First-principles data

crystal, symmetry, system, functional, remark, result, experiment
cubic MoNi₇, #225, -, PBEsol, -, bulk modulus 239 GPa, -
tetragonal In₈O₈Te₃S, #123, -, PBEsol, -, volume 17 Å³/atom, -
PdNi7Ge4, P-3m1, -, PBEsol, -, volume 12 Å³/atom, -
Cl, I4/m, -, PET-MAD-S 1.6+D3(BJ) (machine-learned potential), -, volume 30 Å³/atom, "Cl (Cmce): volume = 27.53 Å³/atom (22 K, diffraction)"
trigonal In₄Al₂N₃As₃, #156, -, r²SCAN, -, volume 20 Å³/atom, -
tetragonal barium orthogermanate, #139, -, vdW-DF-C09, -, formation energy -2.7 eV/atom, -
tetragonal Mn₂SSe, #141, -, r²SCAN, not the ground state, density of states within about 0.2 eV of the Fermi level 0.094 states/eV per atom; spin polarisation near the Fermi level 38.06 %; largest spin moment on one atom 4.509 μB, -
monoclinic K₃LuH₂F₄, #12, keeping the K₃ScH₂F₄ lattice, HSE06, -, theoretical smallest direct gap 5.756 eV, -
PbCoS2, P4/nmm, no spin, HSE06, -, theoretical band gap 0.0 eV, -
trigonal Ti₆Y₂N, #164, -, CHGNet 0.3.0 (machine-learned potential), -, volume 18 Å³/atom, -
trigonal VMo₂Se₆, #162, -, r2SCAN+rVV10, -, density of states within about 0.2 eV of the Fermi level 0.340 states/eV per atom, -
cubic CaZn₇O₁₂, #204, -, PBEsol, -, reflectance at 589 nm 63.32 %; refractive index at 589 nm 0.901; extinction coefficient at 589 nm 2.492; refractive index at 193 nm 1.783; extinction coefficient at 193 nm 0.375, -
Co3Ni, P63/mmc, "-2.4% uniaxial strain along [1-100], other dimensions held", PBEsol, -, net magnetic moment 1.4 μB/atom, -
rhombohedral uranyl chloride, #166, -, r2SCAN+D3(BJ), -, volume 20 Å³/atom, UO2Cl2 (Pnma): volume = 20.99 Å³/atom (diffraction)
tetragonal Au₃Ge, #139, -, PET-OMat-S (machine-learned potential), -, energy relative to the Pmmn structure 9.11 meV/atom, -
monoclinic RbSc₅Te₄Se₄, #8, biaxially strained by +3.6% in the (001) plane, r²SCAN, -, lattice constant a 21.54 Å; lattice constant b 4.182 Å; lattice constant c 9.868 Å; density 4.423 g/cm³; mean distance to the nearest neighbour 2.842 Å; shortest distance from Rb to its first shell of neighbours 3.689 Å, -
orthorhombic Au₂Cu₃, #43, -, EAM (force field), -, volume 14 Å³/atom, -
orthorhombic VMoB₂, #38, -, optB88-vdW, -, density of states within about 0.2 eV of the Fermi level 0.464 states/eV per atom; mean Fermi velocity 4.448 10⁵ m/s, -
orthorhombic NaRuFeP₂, #22, I4̄m2 configuration, WC, -, density of states within about 0.4 eV of the Fermi level 0.561 states/eV per atom, -
LuRu2GeC, Cmcm, -, PET-OMat-S (machine-learned potential), without LO-TO splitting, highest zone-center phonon frequency 940 cm-1, -
monoclinic CaMg₅InGa, #15, -, HSE06, -, formation energy -0.2 eV/atom, -
Ga4AlInN6, Cmmm, -0.8% uniaxial strain along [001], PBEsol, -, lowest optical phonon at the zone centre (negative if imaginary) 114.6 cm⁻¹, -
rhombohedral nitrogen, #167, "+2.4% shear, axes [11̄00] and [112̄0]", r2SCAN+D4, -, theoretical band gap 7.7 eV, "N2 (Pa-3): optical gap = 8.5 eV (film, 6 K, VUV absorption)"
tetragonal VCr₇, #139, -, r²SCAN, -, density of states within about 0.2 eV of the Fermi level 0.537 states/eV per atom, -